{"formula": "Y4P3Bi", "sg": "Pm-3m", "xc": "DFT (PBEsol)", "bulk modulus [GPa]": 82}
{"formula": "intermetallic Ni2PtAl3", "sg": "Cmmm, #65", "xc": "r2SCAN meta-GGA", "volume [Å³ per atom]": 12.7}
{"formula": "orthorhombic perovskite MgTiO3", "expt.": "MgTiO3 (R-3): volume 10.25 Å³/atom (diffraction)", "xc": "mBEEF", "volume [Å³ per atom]": 9.8}
{"formula": "Ba4AsI5", "sg": "Immm, #71", "xc": "DFT (PBEsol)", "density [g/cm³]": 4.678, "mean distance to the nearest neighbour [Å]": 3.355, "lattice constant a [Å]": 4.986, "lattice constant b [Å]": 9.121, "lattice constant c [Å]": 19.65, "mean distance from the I site to its first shell of neighbours [Å]": 3.643}
{"formula": "TiCuB", "sg": "P-3m1", "xc": "r2SCAN meta-GGA", "lattice constant a [Å]": 2.986, "lattice constant c [Å]": 8.992, "density [g/cm³]": 5.847, "mean distance to the nearest neighbour [Å]": 2.173, "shortest distance from Cu to another atom [Å]": 2.466}
{"formula": "Pb2Ti4O9F2", "sg": "C2/m, #12", "case": "+1% biaxial strain in the (010) plane", "xc": "r2SCAN meta-GGA", "volume [Å³ per atom]": 12.6}
{"formula": "NbSnPtS6", "sg": "P3m1", "xc": "rev-vdW-DF2", "formation energy [eV per atom]": -0.69}
{"formula": "Mn2CrTiS6 (manganese chromium titanium sulfide)", "sg": "R3, #146", "xc": "r2SCAN meta-GGA", "remark": "not the ground state", "net magnetic moment [μB per atom]": 1.20}
{"formula": "Na3SeO4F", "sg": "I4/mcm, #140", "xc": "r2SCAN meta-GGA", "formation energy [eV per atom]": -1.77}
{"formula": "intermetallic CrRh3", "sg": "Pm-3m, #221", "case": "+3.6% uniaxial strain along [111]", "xc": "MN15-L", "remark": "doubtful", "net magnetic moment [μB per atom]": 0.53}
{"formula": "HgI (mercury iodide)", "sg": "I4/mmm, #139", "xc": "DFT-LDA", "remark": "doubtful", "hole mass (harmonic mean over directions) [m_e]": 0.505}
{"formula": "ZrSnS2Te2", "sg": "P-3m1, #164", "xc": "r2SCAN+rVV10", "formation energy [eV per atom]": -0.93}
{"formula": "ZrNbSi2P2", "sg": "P4mm, #99", "xc": "WC", "density of states within about 0.2 eV of the Fermi level [states/eV per atom]": 0.248}
{"formula": "BaCu2Se2", "sg": "Pnma", "case": "+3% biaxial strain in the (001) plane, other dimensions held", "xc": "DFT-LDA", "energy relative to the unstrained cell [meV/atom]": 17.24, "mean in-plane stress, positive in tension [GPa]": 4.268}
{"formula": "U2CoS5", "sg": "C2/c", "case": "+4.5% biaxial strain in the (001) plane", "xc": "DFT-LDA", "net magnetic moment [μB per atom]": 0.47}
{"formula": "AgSb2Br12", "sg": "P-1, #2", "xc": "r2SCAN+D3(BJ)", "lattice constant a [Å]": 6.758, "lattice constant b [Å]": 7.040, "lattice constant c [Å]": 11.25, "density [g/cm³]": 4.730, "mean distance to the nearest neighbour [Å]": 2.566, "shortest distance from Br to its first shell of neighbours [Å]": 2.510}
{"formula": "Zr2PtPd3Si4", "sg": "P-4m2", "xc": "AM05", "volume [Å³ per atom]": 15.7}
{"formula": "MnFeSn", "sg": "Pnma", "case": "-2.4% biaxial strain in the (001) plane", "xc": "r2SCAN meta-GGA", "density of states within about 0.4 eV of the Fermi level [states/eV per atom]": 0.567, "spin polarisation near the Fermi level [%]": -30.40, "largest spin moment on one atom [μB]": 3.250}
{"formula": "CoNi2Ge (cobalt nickel germanide)", "sg": "P4/mmm, #123", "xc": "AM05", "net magnetic moment [μB per atom]": 0.15}
{"formula": "Co2FeGa", "sg": "Fm-3m", "expt.": "saturation moment per atom 1.292 μB", "xc": "revTPSS", "net magnetic moment [μB per atom]": 1.25}
{"formula": "intermetallic IrPt", "sg": "R-3m, #166", "expt.": "Ir0.5Pt0.5 (fcc solid solution, Fm-3m): bulk modulus 321 GPa (300 K, synchrotron XRD in diamond anvil cell)", "xc": "PET-OMAD-S (machine-learned potential)", "bulk modulus [GPa]": 293}
{"formula": "Mg4ZnSeTe4", "sg": "Cm, #8", "case": "+0.75% biaxial strain in the (001) plane", "xc": "DFT-LDA", "remark": "doubtful", "hole mass (harmonic mean over directions) [m_e]": 0.400}
{"formula": "intermetallic Al5PtNi2", "sg": "I4/mmm, #139", "xc": "r2SCAN meta-GGA", "lattice constant a [Å]": 3.842, "lattice constant c [Å]": 14.37, "density [g/cm³]": 7.006, "mean distance to the nearest neighbour [Å]": 2.508}
{"formula": "Mo3Si2 (molybdenum silicide)", "sg": "P4/mbm, #127", "xc": "DFT (PBEsol)", "density of states within about 0.2 eV of the Fermi level [states/eV per atom]": 0.633, "shear modulus (Hill average) [GPa]": 96.69, "Young's modulus (Hill average) [GPa]": 256.2, "elastic constant C11 [GPa]": 333.9, "elastic constant C12 [GPa]": 220.7, "elastic constant C13 [GPa]": 192.0}